First-principles data

DFT-LDA gives an atomically thin sheet of PbSn₃O₄ (uniaxial Δa/a0 = +1.2%, with a the shortest lattice vector) a calculated E_gap of 2.38 eV.

GGA-PBEsol gives In₂AlP₂As [P3m1, #156] a second-order elastic constant C13 of 38.59 GPa, a second-order elastic constant C33 of 131.0 GPa and a second-order elastic constant C44 of 29.69 GPa.

GGA-PBE predicts that Ca2AsVO6 [I4/m] has a net magnetic moment μ of 0.20 μB per atom.

LAK predicts that AlW3 [Fm-3m] has a total density of states (TDOS) at EF of 0.753 states/eV per atom.

rVV10 gives a sheet of WS2 a minimum optical phonon frequency ω_min at the Γ point (imaginary modes negative) of 277.9 cm-1.

r²SCAN+D3(BJ) gives WSeTe [P6̄m2, #187] (remark: doubtful) a relative permittivity εr (electronic contribution, averaged over directions) of 13.65 and a mean long-wavelength refractive index of 3.695.

GGA-PBE gives HfSi₂O₆ [C2, #5] an atomic volume of 15.9 Å3/atom.

GGA-PBEsol gives ordered Zr₀.₇₅Ti₀.₂₅O₂ [I4̄2m, #121] (under biaxial strain of +1% in the (110) plane) a calculated smallest valence-to-conduction band gap at the same k-point of 3.453 eV.

EAM (force field) predicts that TaW₃ [Fm3̄m, #225] has an atomic volume of 16.3 Å3/atom.

GGA-PBE predicts that MoIr [P3̄m1, #164] has an electronic DOS in a window of about ±0.2 eV centered on the Fermi energy of 0.794 states/eV per atom and a mean Fermi speed of 4.854 10⁵ m/s.

r²SCAN+rVV10 predicts that L12 Ni₃Pd has a net magnetic moment μ of 0.64 μB per atom. In experiments on Ni0.75Pd0.25 (alloy, Fm-3m), the saturation moment per atom is 0.59 μB.

GGA-PBE gives Sr₃PCl₃ [Pm3̄m, #221] a me* of 0.43 m0.

GGA-PBEsol gives CoNiB [Fmmm, #69] an atomic volume of 8.4 Å3/atom.

DFT-LDA predicts that half-Heusler TaFeSb (ε_[110] = -3%, uniaxial) has a reciprocal of the direction-averaged inverse hole effective mass of 0.980 m0.

GGA-PBEsol gives Y2ScAlO6 [P4/mmm] (on the lattice of Bi2ScAlO6) (remark: doubtful) a reciprocal of the direction-averaged inverse hole effective mass of 0.710 m0.

GGA-PBEsol predicts that NaGaSeTe [P4mm, #99] has an electronic DOS in a window of about ±0.2 eV centered on the Fermi energy of 0.389 states/eV per atom and a mean Fermi speed of 7.236 10⁵ m/s.

GGA-PBEsol gives TiSiC₂ [P3m1, #156] (under biaxial strain of -0.75% in the (0001) plane) (remark: doubtful) a me* of 0.27 m0.

HSE06@PBE predicts that InGa₃Se₃S [P3m1, #156] (under biaxial strain of +0.8% in the (0001) plane) has a calculated E_gap of 1.22 eV.

DFT-LDA predicts that Pb₂InNbO₆ [P4/mmm, #123] has a unit-cell edge length a of 4.052 Å, a length of lattice vector c of 8.164 Å, a ρ_calc of 8.897 g/cm^3 and a mean distance to the closest neighbouring atom of 2.135 Å.

revPBE+D3(BJ) predicts that wurtzite HgSe [P63mc] has an atomic volume of 29.4 Å3/atom. As measured, HgSe (F-43m) has a volume of 28.15 Å³/atom (diffraction).

PET-MAD-S 1.6 (machine-learned potential) gives luzonite AlGa3As4 [P-43m] a formation energy from the elements of -0.48 eV/atom.

SevenNet-l3i5 (machine-learned potential) gives NiAg [R3̄m, #166] (+1.5% axial strain along [0001] at fixed cross-section) a minimum optical phonon frequency ω_min at the Γ point (imaginary modes negative) of 94.50 cm-1.

GGA-PBEsol gives NiCu₂Al₆ [P3̄m1, #164] an electronic DOS in a window of about ±0.2 eV centered on the Fermi energy of 0.327 states/eV per atom.

r2SCAN meta-GGA gives KScTi₂O₆ [Amm2, #38] (remark: doubtful: it includes the strain energy of another functional's geometry) a formation energy from the elements of -3.17 eV/atom.